Calculated properties

Within DFT-PBEsol, AlB2-type VB2 (remark: without LO-TO splitting) is found to have a maximum zone-center phonon frequency (no LO-TO splitting) of 945 cm⁻¹. hexagonal SnNi3 was studied in DFT-PBEsol, where its V/N equals 12 Å^3/atom. In the lab, it shows a volume of 12.89 Å³/atom (diffraction).